Calculated properties

BaSr3Sn4O12 (space group Im-3m, #229) was studied in SevenNet-l3i5 (machine-learned potential), where its atomic volume equals 14 Å3/atom. Within MACE-MPA-0 (machine-learned potential), InGaZnO4 (IGZO) (space group Cm, #8) is found to have an atomic volume of 12 Å3/atom. ZrTiO4 (zirconium titanate) (space group I-4m2, #119) was studied in DFT-PBE, where its atomic volume equals 13 Å3/atom. Bi3SbTe6 (space group Pm) was studied in PBE+D3(BJ), where its atomic volume equals 33 Å3/atom. Zr2OsCu (space group P4/mmm, #123) was studied in DFT-PBE, where its atomic volume equals 18 Å3/atom. ZrTiSi2 (space group Pmc21) was studied in PET-OMat-S (machine-learned potential), where its atomic volume equals 16 Å3/atom. Within SevenNet-l3i5 (machine-learned potential), HfTaSi (space group Fmmm, #69) is found to have an atomic volume of 17 Å3/atom. Hf2ZrSnO8 (space group I-42m, #121) was studied in SevenNet-l3i5 (machine-learned potential), where its atomic volume equals 12 Å3/atom. VMnB (space group Fmmm, #69) was studied in DFT-PBEsol, where its atomic volume equals 9 Å3/atom. AlGa3P2As2 (space group Pm) was studied in GFN1-xTB (tight binding), where its atomic volume equals 23 Å3/atom. Within r2SCAN+D3(BJ), zinc-blende AlAs (space group F-43m) is found to have an atomic volume of 23 Å3/atom. Experiment gives AlAs (F-43m) a volume of 22.67 Å³/atom (diffraction). SnGeSi4O12 (space group C2, #5) was studied in MACE-MPA-0 (machine-learned potential), where its atomic volume equals 14 Å3/atom. zinc-blende AlP (space group F-43m) was studied in DFT-PBE, where its atomic volume equals 21 Å3/atom. Within PET-OMAD-S (machine-learned potential), PtNiGe2 (space group Pmn21) is found to have an atomic volume of 15 Å3/atom. Within PET-OMat-S (machine-learned potential), InGaSb2 (space group P3m1, #156) is found to have an atomic volume of 33 Å3/atom. Within DFT-PBEsol, Al2Cl5F (space group I4/mmm, #139) is found to have an atomic volume of 22 Å3/atom. PbSi2Ge3 (space group I-4m2, #119) was studied in DFT-PBE, where its atomic volume equals 25 Å3/atom. Sr5Sb2PO12 (space group P-1, #2) was studied in SevenNet-0 (machine-learned potential), where its atomic volume equals 14 Å3/atom. Zn4S3Se (space group P3m1, #156) was studied in DFT (r2SCAN), where its atomic volume equals 20 Å3/atom. Within EAM (force field), FeCoNiPt (space group Imm2, #44) is found to have an atomic volume of 12 Å3/atom. Within PBE+D3(BJ), Janus SnSSe is found to have an atomic volume of 24 Å3/atom. NbTiO4 (space group P4/mmm, #123) was studied in DFT-PBEsol, where its atomic volume equals 10 Å3/atom. CoNiSi4 (space group Pmmn, #59) was studied in DFT-PBEsol, where its atomic volume equals 13 Å3/atom. B19 TiAu was studied in EAM (force field), where its atomic volume equals 18 Å3/atom. Measurements on TiAu (Pm-3m) find a volume of 17.23 Å³/atom (diffraction). Within DFT-PBEsol, C (space group Fd-3m) is found to have an atomic volume of 6 Å3/atom. As measured, it has a volume of 5.67 Å³/atom (313 K, diffraction). BaSrF4 (space group R-3m, #166) was studied in DFT-PBE, where its atomic volume equals 19 Å3/atom. Al (aluminum) (space group R-3m, #166) was studied in DFT (r2SCAN), where its atomic volume equals 23 Å3/atom. As measured, Al (Fm-3m) has a volume of 16.41 Å³/atom (diffraction). HgAg3 (space group Pm-3m, #221) was studied in DFT-PBE, where its atomic volume equals 19 Å3/atom. Within rigid-ion Morse (force field), ZrO2 (space group Pca21) is found to have an atomic volume of 11 Å3/atom. In the lab, it shows a volume of 11.28 Å³/atom (diffraction). VCr (space group Pm-3m, #221) was studied in DFT-PBEsol, where its atomic volume equals 12 Å3/atom. Within PET-OMAD-S (machine-learned potential), Pb4Se3S (space group Pm-3m, #221) is found to have an atomic volume of 28 Å3/atom. Within PET-OMat-S+D3(BJ) (machine-learned potential), HfZrS3Se (space group Cm, #8) is found to have an atomic volume of 22 Å3/atom.